Calculated properties

Within HSEsol, In6Se7 (P21/m) is found to have a calculated band gap of 0.3 eV. Experiment gives it a band gap of 0.77 eV (20 K, microtransmittance).
HgP2 (P-3m1) was studied in HSE06 with spin-orbit coupling, where its calculated band gap equals 0.1 eV.
Ca2SrO3 (P-3m1) was studied in DD-RSH-CAM with spin-orbit coupling, where its calculated band gap equals 6.6 eV.
Within r2SCAN, MoHfN2 (Pnma) is found to have a calculated band gap of 0.0 eV.
FeMnY2O6 (P21/c) was studied in HSE06, where its calculated band gap equals 2.2 eV.
Within vdW-DF3-opt2, SiAs2Te4 (R-3m) is found to have a calculated band gap of 0.0 eV.
Within DD-r²SCANH with spin-orbit coupling, GaCdAgTe3 (I-42d) is found to have a calculated band gap of 1.1 eV.
Au7Ag (Fm-3m) was studied in r2SCAN, where its calculated band gap equals 0.0 eV.
Within evGW0, AlZnAsS (R3m) is found to have a calculated band gap of 2.8 eV.
barite-type RbBF4 was studied in HSE06, where its calculated band gap equals 10.0 eV.
Within r²SCAN+rVV10, NdNaBr4 (P2/c) (remark: 4f levels left out) is found to have a calculated band gap of 4.1 eV.
Within HSE06, AlSbO4 (Cmmm) is found to have a calculated band gap of 3.8 eV.
Within HSE06, Ti3La2CaSr2O12 (P1) is found to have a calculated band gap of 4.1 eV.
Within HSE06, Al5Gd3O12 (Ia-3d) is found to have a calculated band gap of 6.0 eV. Experiment gives Al5Gd3O12 (Ia-3d) an optical gap of 5.87 eV (garnet, UV/vis absorption).
Li8SiO6 (P63cm) was studied in HSE06, where its calculated band gap equals 6.5 eV.
Within HSE06, WCdN2 (P63/mmc) is found to have a calculated band gap of 0.0 eV.
TlCsSiS3 (C2/m) was studied in HSE06, where its calculated band gap equals 3.4 eV.
GaInAg2Te4 (I-4) was studied in G0W0 with spin-orbit coupling, where its calculated band gap equals 0.9 eV. Experimentally, AgGa0.5In0.5Te2 (alloy, I-42d) has a band gap of 1.16 eV (film, 295 K, optical absorption edge).
Within HSE06, CaC2-type BaO2 is found to have a calculated band gap of 3.8 eV.
Within DD-RSH-CAM with spin-orbit coupling, ZnIn2SnP4 (I-42m) is found to have a calculated band gap of 1.5 eV.
Within r2SCAN, NaNiIO6 (P312) is found to have a calculated band gap of 1.8 eV.
Ba2ZnSi2O7 (C2/c) was studied in TASK, where its calculated band gap equals 6.4 eV.
Sb4Se3 (Pnma) was studied in HSE06+D3, where its calculated band gap equals 1.2 eV.
Within an optimally tuned hybrid with spin-orbit coupling, Zr3Ca5F22 (P21212) is found to have a calculated band gap of 10.8 eV.